Calculated properties

With HSE06, we obtain for Ba7SrTi8O24 (I4mm) a computed band-gap energy (incl. SOC) of 3.37 eV, a density of 5.90 g/cm^3 and an energy relative to the most stable decomposition products of 4 meV atom⁻¹.
Calculations on La₉ErO₁₅ (lanthanum erbium oxide) (P1, #1) with HSE06 (remark: 4f levels left out) yield a computed band-gap energy (incl. SOC) of 5.30 eV.
Calculations on ScVO$_2$(SeO$_3$)$_2$ (P2$_1$/c) (temperature: 900, carriers: electrons, doping: 19) with r2SCAN's bands with HSE06's correction to the gap (with spin-orbit coupling) yield a computed band-gap energy (incl. SOC) of 4.06 eV.
With r2SCAN's bands with HSE06's correction to the gap (with spin-orbit coupling), we obtain for pyrite-type CdSe2 (Pa-3) (temperature: 600, carriers: electrons, doping: 19) a computed band-gap energy (incl. SOC) of 1.48 eV.
As measured, ZnSc2Se4 (Fd-3m) has a band gap of 1.35 eV (powder, diffuse reflectance). Calculations on ZnSc$_2$Se$_4$ (Fd$\bar{3}$m) (temperature: 600, carriers: electrons, doping: 19) with r2SCAN's bands with HSE06's correction to the gap (with spin-orbit coupling) yield a computed band-gap energy (incl. SOC) of 0.85 eV.
With r2SCAN's bands with HSE06+D3's correction to the gap (with spin-orbit coupling), we obtain for ScGaS3 (Cmc21) (temperature: 900, carriers: electrons, doping: 19) a computed band-gap energy (incl. SOC) of 2.56 eV.
With HSE06, we obtain for Ba$_8$HfTi$_7$O$_{24}$ (I4mm) a computed band-gap energy (incl. SOC) of 3.39 eV, a density of 6.34 g/cm^3 and an energy relative to the most stable decomposition products of 6 meV atom⁻¹.
With HSE06, we obtain for TiSn8GeO20 (Cmm2) a computed band-gap energy (incl. SOC) of 3.05 eV, a density of 6.65 g/cm^3 and an energy relative to the most stable decomposition products of 23 meV atom⁻¹.
Calculations on Sr$_4$BiNTe (I4mm) (temperature: 600, carriers: holes, doping: 19) with r2SCAN's bands with HSE06's correction to the gap (with spin-orbit coupling) yield a computed band-gap energy (incl. SOC) of 1.13 eV.
With r2SCAN's bands with HSE06's correction to the gap (with spin-orbit coupling), we obtain for MgCdGe$_2$P$_4$ (I$\bar{4}$) (temperature: 600, carriers: electrons, doping: 19) a computed band-gap energy (incl. SOC) of 2.12 eV.
With HSE06, we obtain for Ge$_8$Te$_7$Se (R3m) a computed band-gap energy (incl. SOC) of 0.53 eV.